Calculated properties

When AuPb2Sn2 (space group Ccc2) (+2% biaxial strain in the (001) plane) is calculated with rev-vdW-DF2, the atomic volume is 29.6 Å³ per atom.

When cubic trihafnium tetranitride (space group I-43d) is calculated with PW91, the atomic volume is 15.6 Å³ per atom.

When orthorhombic AlBN2 (space group Pmm2) is calculated with vdW-DF, the atomic volume is 12.4 Å³ per atom.

When InGaAl2O6 (space group R3) (-3.6% biaxial strain in the (10-10) plane) is calculated with LDA, the atomic volume is 9.2 Å³ per atom.

We ran PBE+D3(BJ) on ZnIn2S4 (space group P63mc) (-3% uniaxial strain along [1-100]) and found that its atomic volume is 22.4 Å³ per atom. In the lab, unstrained ZnIn2S4 (P63mc) shows a volume of 22.63 Å³/atom (diffraction).

We ran PET-OMat-S (machine-learned potential) on tetragonal Ta2Se8I (space group I422) (ε_biax = +0.8% in the (001) plane) and found that its atomic volume is 28.8 Å³ per atom.

When Ni3ISn2N (space group R3m) (-1.5% uniaxial strain along [1-100]) is calculated with MACE-MPA-0 (machine-learned potential), the atomic volume is 17.3 Å³ per atom.

We ran MACE-MPA-0 (machine-learned potential) on C40 TaSi2 (space group P6422) (-1.5% biaxial strain in the (11-20) plane) and found that its atomic volume is 14.2 Å³ per atom. Experimentally, unstrained TaSi2 (P6422) has a volume of 14.47 Å³/atom (diffraction).